Simulation summary

[r2SCAN+rVV10] RbGaS2 [C2/c] (remark: without LO-TO splitting): ω_max(Γ) = 395 cm-1
[r2SCAN+rVV10] MnAl2Te4 [I-42m] (remark: without LO-TO splitting): ω_max(Γ) = 355 cm-1
[r2SCAN+U] Ba2Cu2NiF12 [P-1] (remark: without LO-TO splitting): ω_max(Γ) = 531 cm-1
[r2SCAN] LaIr2B2 [Fddd] (remark: without LO-TO splitting): ω_max(Γ) = 782 cm-1
[r2SCAN+U] MnSnF6 [R-3] (remark: without LO-TO splitting): ω_max(Γ) = 597 cm-1
[r2SCAN+rVV10] TlTmSe2 [R-3m] (remark: without LO-TO splitting): ω_max(Γ) = 171 cm-1
[r2SCAN] RhAsP [P21/c] (remark: without LO-TO splitting): ω_max(Γ) = 457 cm-1
[r2SCAN] La3Bi5O12 [I-43m] (remark: without LO-TO splitting): ω_max(Γ) = 622 cm-1
[r2SCAN] CsCl-type MgRh (remark: without LO-TO splitting): ω_max(Γ) = 283 cm-1
[r2SCAN] ErRhSn [P-62m] (remark: without LO-TO splitting): ω_max(Γ) = 186 cm-1
[r2SCAN] rutile titanium dioxide (remark: without LO-TO splitting): ω_max(Γ) = 811 cm-1 [expt.: highest zone-centre phonon = 826 cm⁻¹ (rutile, Raman-active B2g mode)]
[r2SCAN] copper silver selenide [Cmcm] (remark: without LO-TO splitting): ω_max(Γ) = 218 cm-1
[r2SCAN] IrO(PO4) [C2/c] (remark: without LO-TO splitting): ω_max(Γ) = 1052 cm-1
[r2SCAN+rVV10] CuBe2GaTe4 [I-42m] (remark: without LO-TO splitting): ω_max(Γ) = 469 cm-1
[r2SCAN] PbLa3VO8 [Cmcm] (remark: without LO-TO splitting): ω_max(Γ) = 856 cm-1
[r2SCAN+rVV10] chalcopyrite-ordered GaSb0.5As0.5 (remark: without LO-TO splitting): ω_max(Γ) = 258 cm-1
[r2SCAN+U+rVV10] Co(NO3)2·2H2O [P21/c] (remark: without LO-TO splitting): ω_max(Γ) = 3662 cm-1
[r2SCAN] α-dibismuth trimolybdenum dodecaoxide (remark: without LO-TO splitting): ω_max(Γ) = 983 cm-1
[r2SCAN] Ni2W(CN)8 [I4/mcm] (remark: without LO-TO splitting): ω_max(Γ) = 2261 cm-1
[r2SCAN+rVV10] K2Sn2S5 [C2/c] (remark: without LO-TO splitting): ω_max(Γ) = 360 cm-1
[r2SCAN] Cd2OS [Cm] (remark: without LO-TO splitting): ω_max(Γ) = 442 cm-1
[r2SCAN+U] harmunite (calcium ferrite) (remark: without LO-TO splitting): ω_max(Γ) = 646 cm-1 [expt.: highest zone-centre phonon = 661 cm⁻¹ (single crystal, 20 K, polarized Raman scattering)]
[r2SCAN+rVV10] hexagonal GeSb2Te4 [R-3m] (remark: without LO-TO splitting): ω_max(Γ) = 174 cm-1 [expt.: GeSb2Te4 (alloy, R-3m): highest zone-centre phonon = 172.5 cm⁻¹ (film, Raman scattering at 633 nm)]
[r2SCAN+rVV10] Ge2Te2S [Cmc21] (remark: has imaginary modes; without LO-TO splitting): ω_max(Γ) = 287 cm-1
[r2SCAN+rVV10] beta-K2SO4-type rubidium tetrabromozincate (remark: has imaginary modes; without LO-TO splitting): ω_max(Γ) = 235 cm-1
[r2SCAN] MgZn2Se3 [Cc] (remark: without LO-TO splitting): ω_max(Γ) = 299 cm-1
[r2SCAN] iridium trifluoride [Fd-3m] (remark: without LO-TO splitting): ω_max(Γ) = 604 cm-1
[r2SCAN] SrRuO3 [Pnma] (remark: without LO-TO splitting): ω_max(Γ) = 627 cm-1
[r2SCAN] TlAgSnF6 [P312] (remark: has imaginary modes; without LO-TO splitting): ω_max(Γ) = 551 cm-1
[r2SCAN+U] sodium ferrate(IV) [P-1] (remark: without LO-TO splitting): ω_max(Γ) = 675 cm-1
[r2SCAN] ZnGaAlO4 [Imma] (remark: without LO-TO splitting): ω_max(Γ) = 742 cm-1
[r2SCAN] barium aluminum tantalate [Fm-3m] (remark: without LO-TO splitting): ω_max(Γ) = 782 cm-1